TiNiSi4 (R-3m), +0.5% uniaxial strain parallel to [11-20] by LDA => V/N 14.2 Å3/atom
Ba2ZrSnO6 (Fm-3m), 6 GPa by GGA-PBEsol => V/N 13.8 Å3/atom
Rb2PdAgF6 (I4/mmm), -1% uniaxial strain along [001] by GGA-PBEsol => V/N 16.1 Å3/atom
VN (P63/mmc), -1% biaxial strain parallel to (0001) by GFN1-xTB (tight binding) => V/N 7.9 Å3/atom [lab value: unstrained VN (Fm-3m): volume 8.77 Å³/atom (diffraction)]
HfZrTi2Nb2N6 (P3m1) by MACE-MPA-0 (machine-learned potential) => V/N 10.8 Å3/atom
CuIn4GaS8 (F-43m), +1% biaxial strain parallel to (111) by GGA-PBE => V/N 22.2 Å3/atom
CdZnGe2O6 (R3) by RPBE+D3 => V/N 11.4 Å3/atom
Mg3ZnO4 (P-3m1), P-3m1 ordering, 25% unlike pairs by GGA-PBE => V/N 11.5 Å3/atom